How well do first-principles methods describe Rb2Hf3OF12 (R-3m)?

Volume. Calculations give 14.15 Å³/atom with r²SCAN. In the lab it is 14.17 Å³/atom (diffraction).